First-principles data

Task: estimate the HSE result for a (100) slab of Rh-Co compound RhCo8 (I4/mmm) (14.9 Å thick layer).
Answer: magnetic moment 1.83 μ_B/atom

Task: estimate the DFT-LDA result for the Fe-Co compound Fe4Co5 (I4/mmm).
Answer: magnetic moment 2.14 μ_B/atom

Task: estimate the HLE16 result for La2ZnCrO6 (lanthanum zinc chromium oxide) (R-3).
Answer: magnetic moment 0.20 μ_B/atom

Task: estimate the HSE result for a (11-20) slab of Pt-Pd-Ni compound PtPdNi2 (R3m) (5.3 Å thick layer).
Answer: magnetic moment 0.69 μ_B/atom

Q: What does r2SCAN+rVV10 give for a (110) slab of Hf-Mn-Rh compound Hf5MnRh4 (P4/mmm) (9.0 Å thick layer)?
A: The magnetic moment is 0.27 μ_B/atom.

Q: What does r²SCAN give for a (10-10) slab of Eu-Cd-Sn compound EuCdSn (P63mc) (8.5 Å thick layer)?
A: The magnetic moment is 2.42 μ_B/atom.

Task: estimate the PBEsol+SOC result for ErPd2Si2 (erbium palladium silicide) (I4/mmm).
Answer: magnetic moment 0.48 μ_B/atom
Experiment gives it a saturation moment per atom of 1.52 μB (single crystal, in a saturating field, along c, 1.8 K, vibrating-sample magnetometry at 120 kOe along the easy c axis).

Q: What does HSE give for the Re-Pt-Fe compound RePtFe2 (C2/m) (remark: not the ground state)?
A: The magnetic moment is 1.41 μ_B/atom.

Q: What does r²SCAN give for a (110)-oriented film of Mo-Ir compound MoIr (film thickness ~10 Å, {100}-oriented with respect to the parent cubic axes, Co in place of the outermost Ir) (remark: doubtful)?
A: The magnetic moment is 0.23 μ_B/atom.

Q: What does GGA-PBEsol give for MnRuCoSi (F-43m)?
A: The magnetic moment is 1.00 μ_B/atom.
In experiments on MnRuCoSi (alloy, Fm-3m), the saturation moment per atom is 0.98 μB (3 K, vibrating sample magnetometry).

Task: estimate the r²SCAN result for a (11-20) slab of Co-Pt-Ni compound CoPt2Ni (R-3m) (6.7 Å thick layer).
Answer: magnetic moment 0.95 μ_B/atom

Q: What does r²SCAN give for Eu2O2S (P-3m1)?
A: The magnetic moment is 2.40 μ_B/atom.

Task: estimate the r²SCAN result for a (001) slab of Mo-Co compound MoCo2 (Cmcm) (6.1 Å thick layer).
Answer: magnetic moment 0.72 μ_B/atom

Task: estimate the GGA-PBEsol result for FeGaGe (iron gallium germanide) (Fddd).
Answer: magnetic moment 0.36 μ_B/atom

Q: What does GGA-PBEsol give for the Cr-Ni-Rh compound CrNiRh2 (P4/mmm)?
A: The magnetic moment is 0.21 μ_B/atom.

Q: What does HSE give for a (100) slab of Fe2TlSe2 (iron thallium selenide) (I4/mmm) (5.4 Å thick layer)?
A: The magnetic moment is 1.40 μ_B/atom.

Task: estimate the r²SCAN result for a (010) slab of LiVF4 (lithium vanadium fluoride) (Cmmm) (10.0 Å thick layer).
Answer: magnetic moment 0.33 μ_B/atom

Task: estimate the HSE result for a (010) slab of Cr-Ir compound CrIr5 (Cmmm) (17.0 Å thick layer).
Answer: magnetic moment 0.18 μ_B/atom

Q: What does GGA-PBEsol give for the (100) surface of LaTiGe (P4/nmm) (4.1 Å film)?
A: The magnetic moment is 0.37 μ_B/atom.

Q: What does rev-vdW-DF2 give for the Mn-Au compound MnAu3 (P63/mmc) (remark: not the ground state)?
A: The magnetic moment is 1.07 μ_B/atom.

Task: estimate the r²SCAN result for a (100) slab of Mn-Ir-Ni compound MnIr2Ni6 (P-1) (8.6 Å thick layer) (remark: not the ground state).
Answer: magnetic moment 1.17 μ_B/atom

Task: estimate the vdW-DF-C09 result for Co2CrS4 (P-42m).
Answer: magnetic moment 0.00 μ_B/atom

Q: What does r2SCAN+rVV10 give for a (110) slab of Ti-V-Co-Al compound TiVCoAl (F-43m) (10.5 Å thick layer)?
A: The magnetic moment is 0.75 μ_B/atom.

Q: What does HISS give for a (110) slab of Hf-Nb-Mn compound HfNbMn2 (Fm-3m) (8.7 Å thick layer)?
A: The magnetic moment is 1.03 μ_B/atom.